- triclinic Cd15Mg8GeS24 [#1]: r²SCANh average volume per atom 24 Å³/atom
- cubic Co3Fe [#221], dilute solid solution of antimony: r2SCAN meta-GGA enthalpy of dissolution per Sb atom 0.87 eV, antimony solution energy E_sol at saturation 1.06 eV, Sb-induced volume change per dopant atom 7.6 Å3
- GdUTe6 [Amm2]: HSE06 hybrid DFT calculated bandgap energy 0.0 eV
- hexagonal La5Ge3 [#193]: r2SCAN meta-GGA net spin moment 0.3 Bohr magnetons per atom
- tetragonal SnPbTe2 [#123]: HSEsol average volume per atom 32 Å³/atom
- chalcopyrite CuGaSe2 [I-42d]: r²SCAN+rVV10 density 5.62 g/cc, energy relative to competing phases -39 meV per atom, cohesive energy of the solid 3.70 eV atom⁻¹; vs observed: density = 5.57 g/cm³ (chalcopyrite, X-ray density, X-ray diffraction), cohesive energy = 3.456 eV per atom (mass spectrometry)
- InSn2I5 [I4/mcm]: r²SCAN+rVV10 average volume per atom 37 Å³/atom
- cubic Ag16Ca6N [#229], V_N^{0}: r2SCAN meta-GGA change in net magnetic moment per vacancy 0.00 μ_B
- hexagonal Ga3Ti2Zr3 [#193]: r2SCAN meta-GGA average volume per atom 19 Å³/atom; vs observed: volume = 18.94 Å³/atom (diffraction)
- Ba4Bi2O [I4mm], start: r²SCAN: G0W0 from r²SCAN smallest direct quasiparticle gap from G0W0 on top of r2SCAN 1.40 eV, energy difference between the lowest direct and fundamental quasiparticle gaps (G₀W₀, r²SCAN starting point) 0.00 eV
- monoclinic InRb3O3 [#14]: HSE06 hybrid DFT calculated Eg^dir 3.49 eV, calculated band gap including spin-orbit coupling 3.47 eV
- cubic Zr2CuS4 [#227]: r2SCAN meta-GGA density 4.41 g/cc, energy relative to competing phases -1 meV per atom, cohesive energy of the solid 5.42 eV atom⁻¹, density of states at the Fermi energy 0.40 per eV per atom
- hexagonal AlHf4C3 [#194], (10-12) face: r2SCAN meta-GGA work function φ 3.6 eV
- pyrochlore thallium iridate, (331) face: r2SCAN meta-GGA surface energy γ 1.3 J m-2
- low-temperature trivanadium pentoxide, double counting: following, kelvin: 600: r²SCAN+DMFT at 600 K, paramagnetic largest screened local moment along one axis from paramagnetic DMFT 1.93 μ_B, highest DMFT-calculated instantaneous local moment along the quantization axis 2.16 μ_B
- tetragonal Ga2GeTe [#122]: r2SCAN meta-GGA lowest E_f (antisite pair) 0.60 eV